First-principles data

formula & space group & case & measured & method & volume per atom [A^3/atom] \\
\hline
cinnabar CdTe & P3221 & - & CdTe (F-43m): volume = 34.01 Å³/atom (diffraction) & HSE06+D3 & 29.6 \\
SnTe & Pnma & - & SnTe (Fm-3m): volume = 31.11 Å³/atom (diffraction) & rev-vdW-DF2 & 32.1 \\
Sr2PrSbO6 & P2_1/c & - & - & hybrid DFT (HSE06) & 14.9 \\
HfGe2O6 & C2/c & - & - & r2SCAN+rVV10 & 13.9 \\
scheelite-type SrMoO4 & - & - & volume = 14.55 Å³/atom (diffraction) & r2SCAN+U & 14.6 \\
SmAg3Se3 & R-3 & - & - & DFT (r2SCAN) & 24.2 \\
Hf2NbMn3 & Amm2 & without spin polarization & - & DFT (r2SCAN) & 15.3 \\
Hf4TiC5 & R-3m & - & - & DFT (r2SCAN) & 12.0 \\
Mg2WO5 & Cmcm & - & - & hybrid DFT (HSE06) & 12.0 \\
VIr5 & P4/mmm & - & - & DFT (r2SCAN) & 14.0 \\
Er3GaS6 & Cmc21 & - & volume = 21.75 Å³/atom (diffraction) & DFT (r2SCAN) & 22.2 \\
Sr4ZnIr3O12 & P-1 & - & - & DFT (r2SCAN) & 12.3 \\
TiFe2B4 & Immm & - & - & DFT (r2SCAN) & 8.3 \\
Pt5ZnAl2 & Cmmm & - & - & DFT (r2SCAN) & 14.6 \\
Nb2NiSi2 & P4/mbm & - & - & DFT (r2SCAN) & 14.3 \\
K3GaF6 & Fm-3m & - & volume = 16.26 Å³/atom (diffraction) & r2SCAN+rVV10 & 16.1 \\